Calculated properties

[DFT-r2SCAN] Ca3Ga2Ge3 (Cmcm): absorption cross section per particle volume (C_abs/V) for a small sphere immersed in water, 400 to 700 nm = 12 μm²/μm³, absorption cross section per particle volume (C_abs/V) for a small sphere immersed in water, 700 to 1350 nm = 6.9 μm²/μm³
[DFT-r2SCAN] Ga2Ir2LaSr (P-3m1): Re(ε) at 633 nm = -2.6, imaginary part of the dielectric constant at a wavelength of 633 nm = 19
[DFT-r2SCAN] Mg5Sc (Cmmm): NN Mg–Mg separation = 3.05 Å, minimum scandium–magnesium bond distance d_min = 3.16 Å
[DFT-r2SCAN] Au3Pd4Hf2 (C2/m): ε_2^inter(0.5 eV) = 56, ε_2^inter(0.75 eV) = 27, ε_2^inter(1 eV) = 18, ε_2^inter(1.25 eV) = 18, ε_2^inter(1.5 eV) = 16, ε_2^inter(2 eV) = 20
[DFT-r2SCAN] Tm6BaGe7O24 (P2_1/m): formation enthalpy = -2.8 eV per atom
[r2SCAN+SOC] GaNaSiS4 (Cmcm): valence-band spin splitting Δ_v = 0.00 meV, VB spin-splitting coefficient α = 0.00 eV Å, spin-orbit-induced spin splitting in the conduction band = 0.00 meV, conduction-band spin-splitting constant α = 0.00 eV Å
[r2SCAN+rVV10] Ge2Te2S (Cmc2_1): Re(ε) at 633 nm = 7.7, imaginary part of the dielectric constant at a wavelength of 633 nm = 15
[DFT-HSE06] kagome FeSn (P6/mmm): calculated energy band gap = 0.0 eV; vs expt.: band gap 0 eV (metallic, no gap)
[DFT-r2SCAN] rocksalt GeSe (Fm-3m): ε_2^inter(0.5 eV) = 9.1, ε_2^inter(0.75 eV) = 16, ε_2^inter(1 eV) = 26, ε_2^inter(1.25 eV) = 44, ε_2^inter(1.5 eV) = 54, ε_2^inter(2 eV) = 72
[DFT-r2SCAN] Zn2Ir3Ba (P6/mmm): unscreened intraband plasma energy = 3.75 eV, unscreened plasma energy (minimum over polarisation directions) = 3.62 eV, lowest plasmon energy = 12.53 eV, plasmonic quality factor −ε_1/ε_2 at 633 nm = 0.39, solar absorptivity of the opaque material = 34 %, daylight transmittance of a 10 nm film = 21 %
[DFT-r2SCAN] PdZrF6 (R-3): minimum zirconium–fluorine bond distance d_min = 2.02 Å, minimum palladium–fluorine bond distance d_min = 2.17 Å
[DFT-r2SCAN] MgAlF5 (C2/c): electron band mass = 0.55 m_0
[DFT-r2SCAN] AlRuU (P-62m): electric field gradient (EFG) V_zz at aluminum nuclei = 1.38 ×10²¹ V/m², η_Q(Al) = 0.79, absolute value of eQV_zz/h at the aluminum nucleus = 4.88 MHz, highest-frequency Al NQR line = 1.34 MHz
[DFT-r2SCAN] In2Pd9Zr (P4/mmm): Zr 4d projected DOS at the Fermi level (states/eV per Zr atom) = 0.34, Pd 4d projected DOS at the Fermi level (states/eV per Pd atom) = 0.40, In 5s projected DOS at the Fermi level (states/eV per In atom) = 0.14, In 5p projected DOS at the Fermi level (states/eV per In atom) = 0.15
[r2SCAN+rVV10] K3BS3 (P2_1/c): hole eff. mass (14° from ab-plane normal) = 1.2 m_0, hole eff. mass (14° from a) = 7.1 m_0, hole effective mass along the b axis = 9.2 m_0
[DFT-r2SCAN] ScCu2Zn9 (I41/amd): density of states at the Fermi level = 0.24 per eV per atom
[r2SCAN+rVV10] C28H18N4O4S4 (P-1): energy above the ground-state hull = 369 meV per atom, E_coh = 5.14 eV per atom, D_calc = 1.62 g cm⁻³
[r2SCAN+rVV10] CdYbBaSb2 (Cmc2_1): Re(ε) at 633 nm = 15, imaginary part of the dielectric constant at a wavelength of 633 nm = 5.3
[DFT-r2SCAN] Al2TiO5 (Cmc21): stiffness coefficient c11 = 374 GPa, stiffness coefficient c12 = 168 GPa, stiffness coefficient c13 = 152 GPa, stiffness coefficient c22 = 360 GPa, stiffness coefficient c23 = 92.0 GPa, stiffness coefficient c33 = 350 GPa
[DFT-r2SCAN] RuNi2La3 (P4/mmm): ε_2^inter(3 eV) = 15, ε_2^inter(5 eV) = 7.0
[DFT-r2SCAN] Mg2CoRh9 (P4/mmm): plasma frequency = 4.30 eV, rms Fermi velocity ⟨v_F²⟩^(1/2) = 3.35 ×10⁵ m/s, interconnect figure of merit ρλ = 9.75 ×10⁻¹⁶ Ω m², minimum plasma frequency = 3.05 eV, ħω_p (max) = 4.80 eV, ρ_0λ along the best axis = 7.83 ×10⁻¹⁶ Ω m²
[DFT-HSE06] MgCaO2 (Pnma): calculated smallest direct gap = 4.98 eV, calculated band gap including spin-orbit coupling = 4.98 eV
[r2SCAN+SOC] C16H12Cu2HgI4N2S (C2/c): valence-band spin splitting Δ_v = 0.00 meV, VB spin-splitting coefficient α = 0.00 eV Å, spin-orbit-induced spin splitting in the conduction band = 0.00 meV, conduction-band spin-splitting constant α = 0.00 eV Å
[r2SCAN+rVV10] Sn2BaCs2Se4 (C2/m): absolute value of eQV_zz/h at the barium nucleus = 47.5 MHz, highest-frequency Ba NQR line = 24.1 MHz, electric field gradient (EFG) V_zz at tin nuclei = -12.3 ×10²¹ V/m², η_Q(Sn) = 0.15